Simulation summary

- Rb3N (Pm-3m): WC calculated electronic band gap 0.0 eV
- Ti5Zn3 (No. 65): HSE06 calculated electronic band gap 0.0 eV
- AgAlS2 (silver aluminum sulfide) (No. 156): r²SCAN+rVV10 calculated electronic band gap 2.3 eV; vs measured: AgAlS2 (chalcopyrite, I-42d): band gap 3.13 eV
- GaAl6NAs6 (No. 8): HSE06 calculated electronic band gap 1.0 eV
- Ca2VO4 (No. 55), spins ferromagnetic: HSE06 calculated electronic band gap 3.2 eV
- InBN2 (No. 156): DD-PBE0 calculated electronic band gap 1.7 eV
- Mn2CrGeS6 (No. 146), +3% uniaxial strain along [0001]: PBEsol+DMFT calculated electronic band gap 0.0 eV
- Mg4IrPtAl2 (No. 187), -2% biaxial strain in the (0001) plane: HSEsol calculated electronic band gap 0.0 eV
- Ti3Al (trititanium aluminide) (No. 194), +3.6% shear strain between [1-100] and [0001]: WC calculated electronic band gap 0.0 eV; vs measured: unstrained Ti3Al (P63/mmc): band gap 0 eV (metallic, no gap)
- Pt7In3 (C2/m), at 10 GPa: mBEEF calculated electronic band gap 0.0 eV
- C8H4Cl2O2 (C2/c): r²SCAN+D3(BJ) calculated electronic band gap 3.7 eV
- wolframite-type manganese molybdate, -2.25% biaxial strain in the (001) plane, other dimensions held: HSE06 calculated electronic band gap 1.3 eV
- BaAgAl3 (I4mm): HSEsol calculated electronic band gap 0.0 eV
- cubic Laves phase ZrCo2: HSE12 calculated electronic band gap 0.0 eV
- MgCd2Zn6 (C2/m): HSE06 calculated electronic band gap 0.0 eV
- ε-InSe (P-6m2), +3.6% uniaxial strain along [11-20]: evGW0@r²SCAN calculated electronic band gap 1.1 eV; vs measured: unstrained InSe (P-6m2): band gap 1.31 eV (4 K, near-band-edge photoluminescence peak)
- MnNi4 (No. 87): HSE06 calculated electronic band gap 0.0 eV
- AuZnInSe3 (Cc), P1 order with 71% unlike pairs: r²SCAN0 (remark: doubtful) calculated electronic band gap 1.0 eV
- K2Ga3 (No. 139): PBEsol calculated electronic band gap 0.2 eV
- cubic TiLaO3 (Pm-3m): PBEsol calculated electronic band gap 0.0 eV; vs measured: TiLaO3 (Pnma): band gap 0.1 eV (300 K, optical conductivity)
- AgAlO2 (silver aluminate) (No. 33), +1% biaxial strain in the (001) plane, other dimensions held: HSE06 calculated electronic band gap 2.4 eV; vs measured: unstrained AgAlO2 (Pna21): band gap 2.95 eV (powder)
- Cs4Au2PBi (Amm2): LDA (VWN) calculated electronic band gap 0.7 eV
- HfFe4Zr (No. 216): PBEsol calculated electronic band gap 0.0 eV
- Sc2AsTe (No. 166), +3% uniaxial strain along [11-20], other dimensions held: HSE06 calculated electronic band gap 0.0 eV
- PtSSe (No. 186), on the lattice of HfSSe: HSE06 calculated electronic band gap 1.5 eV
- PbSnSe3 (No. 38): PBEsol (remark: doubtful: the cells may differ in a second way, such as a distortion that only some of them made, so their differences needn't come from the stated change) calculated electronic band gap 0.0 eV
- CBr4N2S3 (No. 33), at 2 GPa: HSE06+D3(BJ) calculated electronic band gap 2.2 eV
- Pb2Cd3Se3Te2 (No. 160): HSE06 calculated electronic band gap 1.6 eV
- Cu2ZnGeS3Te (No. 1), P1 order with 42% unlike pairs: PBEsol (remark: doubtful: the gap is so narrow that the bands may be crossed or inverted) calculated electronic band gap 0.1 eV
- CaLaRh4Ge4 (No. 123): HSEsol calculated electronic band gap 0.0 eV
- WTi2Al3 (No. 38), +2.4% uniaxial strain along [001]: r2SCAN calculated electronic band gap 0.0 eV
- 3R-copper aluminum oxide, -1% uniaxial strain along [0001]: r2SCAN calculated electronic band gap 2.4 eV